Task: estimate the SevenNet-0 (machine-learned potential) result for LiTaO3 [C2/m].
Answer: volume per atom 12 Å^3/atom
In experiments on LiTaO3 (R3c), the volume is 10.56 Å³/atom (diffraction).

Q: What does PBE+D3(BJ) give for a two-dimensional (2D) nanosheet of SbP [Aem2] (2L) (remark: doubtful)?
A: The ionisation energy is 3.8 eV.

Q: What does PBE give for the (010) surface of NiSi [Pmmn] (8.2 Å film)?
A: The E_vac − E_F is 4.9 eV.
In experiments on NiSi (Pnma), the work function is 4.84 eV.

Q: What does PBEsol give for a (11-20) slab of InAuNiSn [P3m1] (8.3-Å-thick slab)?
A: The specific surface energy is 1.1 J/m².

Q: What does MACE-MPA-0+D3(BJ) (machine-learned potential) give for ordered Sn0.5Si0.375Ge0.125O2 [Pmm2] (remark: doubtful: the cell and its end members may not have kept one structure)?
A: The mixing energy relative to SnGeO4 and SnSiO4 in the I41md structure is 3.330 meV atom⁻¹.

Task: estimate the SevenNet-l3i5 (machine-learned potential) result for delafossite AgAlO2 [R-3m].
Answer: volume per atom 11 Å^3/atom
As measured, AgAlO2 (P63/mmc) has a volume of 11.09 Å³/atom (diffraction).

Task: estimate the PBEsol result for the (010) surface of Ag3O4 [P21/c] (9.2 Å film).
Answer: specific surface energy 1.1 J/m²

Task: estimate the PBE+D3(BJ) result for TiS2 [P-3m1].
Answer: lattice constant a 3.355 angstrom, c lattice constant 5.503 angstrom, ρ 3.467 g/cm3, average distance from each atom to its closest neighbor 2.408 angstrom and average distance from Ti to its 6 nearest neighbors 2.408 angstrom
Experiment gives it a = 3.4, c = 5.7 Å (1T) and a density of 3.22 g/cm³ (293 K).

Task: estimate the PET-OMAD-S (machine-learned potential) result for a (001) slab of insoluble anhydrite (CaSO4) (3.5-Å-thick slab).
Answer: specific surface energy 0.4 J/m²

Task: estimate the PET-OMat-S (machine-learned potential) result for a Si_Mg^0 center in LiNbO3-type MgSiO3 (40-atom host supercell, chemical potentials taken from the elemental phases).
Answer: defect formation energy 5.5 eV

Q: What does LDA give for Mg4Se3Te [Cm] (remark: doubtful: it includes the strain energy of another functional's geometry)?
A: The formation energy per atom is -1.2 eV per atom.

Task: estimate the PBE result for a (010) slab of ordered NbAs0.5P0.5 [Imm2] (5.1-Å-thick slab).
Answer: density of electronic states g(E) within roughly 0.2 eV on either side of the Fermi level 0.966 states/eV per atom

Q: What does r2SCAN give for As substituting for Ge (next to 1 Ge, 1 Si and 2 Sn) in Si6Ge3CSn2 [P1] (1 in 12)?
A: The calculated ε(lowest unoccupied) − ε(highest occupied) is 0.000 eV.

Q: What does r2SCAN give for TaVN [P4/nmm]?
A: The calculated bandgap is 0.0 eV.

Q: What does r2SCAN give for MgCdIn4O8 [F-43m]?
A: The volume per atom is 13 Å^3/atom.

Q: What does PBE give for Cu3Ni [Pm-3m]?
A: The density of electronic states g(E) within roughly 0.2 eV on either side of the Fermi level is 0.534 states/eV per atom.

Q: What does PBE give for a neutral Ba vacancy in rhombohedral BaTiO3 [R3m] (under +1.2% of biaxial strain in the (0001) plane, 35-atom cell)?
A: The mean outward relaxation of the nearest neighbours around the defect is 0.047 angstrom and the maximum host-atom displacement is 0.093 angstrom.

Task: estimate the HSE06@PBE result for a (010) slab of scotlandite (PbSO3) (8.1-Å-thick slab).
Answer: calculated minimum direct band gap 3.698 eV

Q: What does PBE give for the (010) surface of FeB-type YNi [Pnma] (6.1 Å film) (remark: doubtful: it includes the strain energy of another functional's geometry)?
A: The specific surface energy is 1.3 J/m².

Task: estimate the PBEsol result for an O_Br center in Sr2BN2Br [R-3m] (1 of 4 replaced).
Answer: lattice constant a 4.073 angstrom, c lattice constant 25.66 angstrom, doped-site bond distance d_avg, averaged over the 6 nearest neighbours 2.946 angstrom and lattice volume change on a per-atom basis -3.576 %

Task: estimate the SevenNet-l3i5 (machine-learned potential) result for a Zr_Hf^0 center in ordered Hf0.5Zr0.5N [P-3m1] (32-atom host supercell, chemical potentials taken from the elemental phases).
Answer: defect formation energy 0.2 eV

Q: What does PBE give for PtPd2NiGe4 [Pm]?
A: The volume per atom is 16 Å^3/atom.

Task: estimate the PBEsol result for a Bi_i^0 center in Laves phase CsBi2 (24-atom supercell, Cs-rich conditions) (remark: doubtful).
Answer: defect formation energy 2.9 eV

Q: What does r2SCAN give for a (100) slab of SrCl2 [Pnnm] (6.6-Å-thick slab)?
A: The calculated bandgap is 5.8 eV.
Measurements on bulk SrCl2 (Fm-3m) find a band gap of 7.5 eV (Cl K and L2).